Calculated properties

With PBE+D3(BJ), we obtain for ordered SnPtS0.5Se3.5 (space group P3m1) a lattice parameter a of 3.777 Å and a unit-cell parameter c of 21.54 Å.

Calculations on a Ga-on-Si substitution (Ga_Si) (site 1 of 3) in ordered Sn0.125Si0.375Ge0.5 (space group R3m) (1 in 12) with PBE yield a lattice parameter a of 4.057 Å, a unit-cell parameter c of 40.33 Å, an average of the 4 shortest interatomic distances from the doping site of 2.464 Å and a relative change in volume per atom of 0.225 %.

Calculations on yttrium scandium aluminum nitride (YSc2AlN4) (space group R3m) with PBEsol yield a lattice parameter a of 3.176 Å and a unit-cell parameter c of 30.86 Å.

Calculations on molybdenum nickel boride (space group Immm) with LDA yield a lattice parameter a of 3.148 Å, a b-axis lattice constant of 4.491 Å, a unit-cell parameter c of 7.003 Å, a calculated density of 9.131 g/cm^3, a mean nearest-neighbor separation of 2.062 Å and a shortest interatomic distance of 1.827 Å. In the lab, it shows a = 3.18, b = 4.55, c = 7.07 Å (diffraction, on the paper's own axes) and a density of 8.4 g/cm³.

Calculations on Sb substituting for Sn (site 1 of 2) in AuSn2 (space group Pbca) (1 in 16) with PBE yield a lattice parameter a of 7.040 Å, a b-axis lattice constant of 7.180 Å, a unit-cell parameter c of 12.11 Å, an average of the 4 shortest interatomic distances from the doping site of 2.867 Å and a relative change in volume per atom of -0.032 %.

With PBE, we obtain for HfC (space group P63/mmc) a lattice parameter a of 3.860 Å and a unit-cell parameter c of 4.645 Å.

With PBEsol, we obtain for L12 TiPd3 (space group Pm-3m) a lattice parameter a of 3.869 Å. When it is measured, a = 3.82 Å (diffraction).

With PBEsol, we obtain for intermetallic HfNb2 (space group P-3m1) a lattice parameter a of 4.702 Å and a unit-cell parameter c of 5.844 Å.

With PBE, we obtain for Ag3Zn7 (space group P3m1) a lattice parameter a of 2.896 Å and a unit-cell parameter c of 21.86 Å.

Calculations on FeAsCl (space group Pmn21) with PBEsol yield a lattice parameter a of 3.401 Å, a b-axis lattice constant of 5.733 Å and a unit-cell parameter c of 4.857 Å.

Calculations on Si substituting for Ge in LaCu2Ge2 (space group I4/mmm) (25% Si) with r2SCAN yield a lattice parameter a of 4.206 Å, a unit-cell parameter c of 10.07 Å, an average of the 5 shortest interatomic distances from the doping site of 2.397 Å and a relative change in volume per atom of -1.482 %.

With r2SCAN, we obtain for calcium zinc phosphide (CaZn2P2) (space group C2/m) a lattice parameter a of 6.950 Å, a b-axis lattice constant of 4.013 Å, a unit-cell parameter c of 6.813 Å, a calculated density of 4.068 g/cm^3, a mean nearest-neighbor separation of 2.523 Å and an average distance d_avg from Ca to the 6 nearest atoms of 2.931 Å.

Calculations on intermetallic PtNiCuAl3 (space group I4/mmm) with PBEsol yield a lattice parameter a of 4.143 Å and a unit-cell parameter c of 18.18 Å.

With PBE+D3(BJ), we obtain for ordered Sn0.5Ge0.5Se2 (space group C2/m) a lattice parameter a of 13.47 Å, a b-axis lattice constant of 3.728 Å, a unit-cell parameter c of 6.457 Å, a calculated density of 5.890 g/cm^3, a mean nearest-neighbor separation of 2.608 Å and an angle β between the conventional lattice vectors a and c of 118.1 degrees.

With PBE+D3(BJ), we obtain for hafnium zirconium sulfide (Hf2ZrS6) (space group C2/m) a lattice parameter a of 18.78 Å, a b-axis lattice constant of 3.616 Å, a unit-cell parameter c of 5.741 Å, a calculated density of 5.457 g/cm^3, a mean nearest-neighbor separation of 2.542 Å and an angle β between the conventional lattice vectors a and c of 90.02 degrees.

With PBE+D3(BJ), we obtain for ordered W0.5Mo0.5Se1.75Te0.25 (space group P3m1) a lattice parameter a of 3.307 Å and a unit-cell parameter c of 25.75 Å.

With PBEsol, we obtain for a vanadium-on-Mn substitution in half-Heusler MnPtSn (space group F-43m) (1 in 8) (remark: doubtful) a lattice parameter a of 6.116 Å, an average of the 4 shortest interatomic distances from the doping site of 2.587 Å and a relative change in volume per atom of -0.210 %.

With PBE, we obtain for TiZrC2 (space group P4/mmm) a lattice parameter a of 3.218 Å, a unit-cell parameter c of 4.530 Å, a calculated density of 5.775 g/cm^3, a mean nearest-neighbor separation of 2.265 Å and a shortest interatomic distance of 2.265 Å.

With PBE, we obtain for Li2Si2O5 (space group P2) a lattice parameter a of 5.878 Å, a b-axis lattice constant of 4.843 Å and a unit-cell parameter c of 7.949 Å.

Calculations on scandium yttrium nitride (Sc4Y3N7) (space group C2/m) with r2SCAN yield a lattice parameter a of 10.97 Å, a b-axis lattice constant of 3.316 Å, a unit-cell parameter c of 9.922 Å and an angle β between the conventional lattice vectors a and c of 95.44 degrees.

With PBE, we obtain for an Al-on-Zn substitution (Al_Zn) in IGZO (space group R3m) (1 in 4) a lattice parameter a of 3.368 Å, a unit-cell parameter c of 26.04 Å, an average of the 4 shortest interatomic distances from the doping site of 1.834 Å and a relative change in volume per atom of 0.030 %.

Calculations on a Mg-on-Li substitution (Mg_Li) in intermetallic LiPd7 (space group Fm-3m) (1 in 4) with r2SCAN yield a lattice parameter a of 7.782 Å, an average of the 12 shortest interatomic distances from the doping site of 2.767 Å and a relative change in volume per atom of 0.700 %.

With PBEsol, we obtain for a Mg-on-Cd substitution (Mg_Cd) in intermetallic SrPdCdGa2 (space group Cmme) (1 in 6) a lattice parameter a of 6.222 Å, a b-axis lattice constant of 6.238 Å, a unit-cell parameter c of 10.93 Å, an average of the 8 shortest interatomic distances from the doping site of 2.952 Å and a relative change in volume per atom of 0.169 %.

With PBE, we obtain for In4As3Sb (space group Pmm2) a lattice parameter a of 4.445 Å, a b-axis lattice constant of 8.898 Å, a unit-cell parameter c of 6.284 Å, a calculated density of 5.383 g/cm^3, a mean nearest-neighbor separation of 2.698 Å and an average distance d_avg from As to the 4 nearest atoms of 2.690 Å.